r2SCAN+rVV10 predicts that orthorhombic distrontium cuprate (Immm) (uniaxially strained by +2% along [001], zero transverse strain) has a calculated band gap of 0.0 eV. When unstrained Sr2CuO3 (Immm) is measured, the optical gap is 1.5 eV (roughly, the absorption edge, at an unstated temperature).
GGA-PBEsol gives PdCoSi2 (P21) a B0 of 209 GPa.
HSE predicts that tetragonal Zn₄S₂SeTe (I4̄) has a calculated minimum direct energy gap of 2.557 eV.
r²SCAN predicts that cubic RhVSb (F4̄3m) (at p = 7.5 GPa) has a N(E) within ~0.2 eV of EF of 0.676 states/eV per atom, an average Fermi velocity of 2.002 10⁵ m/s, an electron spin polarization in an energy window around EF of 99.96 % and a largest single-site spin moment (m_max) of 1.217 Bohr magnetons.
PET-OMat-S (machine-learned potential) predicts that orthorhombic Zn₂La₃Ge (Cmmm) has a mean atomic volume of 27 A^3/atom.
HSE gives tetragonal ZnCdMg₂O₄ (I4̄2m) a calculated band gap of 3.0 eV.
DFT-LDA gives trigonal TiCsO₆Br (P312) a calculated minimum direct energy gap of 1.111 eV.
GGA-PBEsol gives hexagonal InTaTiC (P6̄m2) a ΔEf of -0.7 eV atom⁻¹.
GGA-PBEsol predicts that orthorhombic FePtCo (Imm2) has a ρ of 13.78 g/cm³, a ⟨dNN⟩ of 2.552 Å, an a-axis lattice constant of 2.633 Å, a unit-cell parameter b of 3.569 Å, a c lattice constant of 7.949 Å and a mean Fe-site bond distance (CN = 12) of 2.599 Å.
MACE-MPA-0 (machine-learned potential) gives BaRh2O6 (P-31m) a lowest ω_opt(Γ) (< 0 if imaginary) of 80.65 1/cm.
r²SCAN gives cubic ZnIrBa₂O₆ (Fm3̄m) (-1% equibiaxial strain in (001)) (remark: not the ground state) a largest single-site spin moment (m_max) of 1.308 Bohr magnetons, an E_strained − E_unstrained of 1.571 meV atom⁻¹ and an average in-plane normal stress (+ tensile, − compressive) of -1.958 GPa.
HSE gives rhombohedral Bi₄In₄CdS (R3m) a calculated band gap of 0.0 eV.
GGA-PBEsol gives tetragonal Re₃Si₄ (I4/mmm) (lattice fixed to that of Mn₃Si₄) a lowest ω_opt(Γ) (< 0 if imaginary) of 115.1 1/cm.
GGA-PBEsol gives LaAu4 (I4/mmm) a lowest ω_opt(Γ) (< 0 if imaginary) of 15.75 1/cm.
PET-OMat-S (machine-learned potential) gives monoclinic Au₁₀NbTa (C2/m) a B0 of 145 GPa.
HSE predicts that Cu2SiS3 (Imm2) (-2.25% biaxial strain in the (010) plane, other dimensions held) has a ⟨dNN⟩ of 2.162 Å, a shortest Si–X distance (X in the first shell) of 2.073 Å and a maximum distance from Si to its first-shell neighbors of 2.224 Å.
HSE gives monoclinic PtPdBa₈P₂ (C2/m) a B0 of 14 GPa.
r²SCAN predicts that cubic InLuLiCa (F4̄3m) has a ΔEf of -0.3 eV atom⁻¹.
r²SCAN gives K2NiF4-type strontium orthotitanate (+0.5% equibiaxial strain in (110)) an E_strained − E_unstrained of 0.489 meV atom⁻¹ and an average in-plane normal stress (+ tensile, − compressive) of 1.386 GPa.
HSE gives orthorhombic ScNaH₄ (Cmcm) an effective mass of electrons of 1.10 m_e.
rev-vdW-DF2 gives trigonal lithium monosilicide (P3m1) a mean atomic volume of 18 A^3/atom. In the lab, LiSi (I41/a) shows a volume of 15.70 Å³/atom (293 K, diffraction).
r²SCAN predicts that trigonal In₂La₃Ge (P3̄m1) has an out-of-plane (c-axis) ρλ product of 27.11 10⁻¹⁶ Ω m².
WC gives tetragonal HfBa₂Se₄ (I4/mmm) a hole effective mass mh* harmonically averaged over directions of 0.690 m_e.
GGA-PBEsol predicts that orthorhombic ZnAu₂Pt (Cmm2) has a N(E) within ~0.4 eV of EF of 0.301 states/eV per atom.